Compound, Symmetry, System, Theory, Mean atomic volume [Å³ per atom], experiment
BaPb2Cl6, No. 174, -, r2SCAN+rVV10, 26.1, -
Lu2AgNbO6, No. 58, -, HSE06, 13.5, -
Zr9Ni11, No. 87, -, PBE, 16.1, volume = 16.13 Å³/atom (diffraction)
Cu4FeS5, No. 36, -, PBE, 17.8, -
PbTaO4, No. 122, -, r2SCAN+rVV10, 14.0, -
Cs2NaCuH6, No. 139, -, r2SCAN, 19.2, -
copper(I) bromide (CuBr), No. 84, -, PBE+D3, 22.4, CuBr (F-43m): volume = 23.09 Å³/atom (diffraction)
YbP2O4Cl, Imma, -, r2SCAN, 23.4, -
yttrium oxide (Y2O3), No. 51, -, r2SCAN, 15.0, "Y2O3 (Ia-3): volume = 15.07 Å³/atom (298 K, diffraction)"
MnOCl2·2H2O, No. 12, -, r2SCAN+rVV10, 11.1, -
LiPtGe, No. 62, without spin polarization, r2SCAN, 16.2, -
Ba2LaCu2TaO8, P4/mmm, -, r2SCAN, 13.6, volume = 13.55 Å³/atom (diffraction)
MnVReO7, No. 146, -, r2SCAN+U, 18.9, -
CsTiBr3, No. 63, -, r2SCAN, 32.8, CsTiBr3 (P63/mmc): volume = 32.27 Å³/atom (diffraction)
RbFeBr3, No. 139, -, r2SCAN, 40.3, -
Sn3Br2Cl4, Amm2, -, optB86b-vdW, 26.7, -
CaFe3O5, No. 12, -, r2SCAN, 11.3, CaFe3O5 (Cmcm): volume = 10.62 Å³/atom (diffraction)
RbHfNF2, No. 139, -, PBE, 16.4, -
BaNbN2, P4/nmm, -, r2SCAN, 17.2, -
KInS2, No. 140, -, HSEsol, 24.7, KInS2 (C2/c): volume = 27.91 Å³/atom (diffraction)
bromosilane (SiH3Br), No. 36, -, rev-vdW-DF2, 17.2, -
Sr2LaI7, No. 11, -, r2SCAN+rVV10, 45.1, -
Ta2TcFe, No. 225, -, PBE, 15.3, -
K4CrAgAs2, Pmma, -, r2SCAN+rVV10, 29.3, -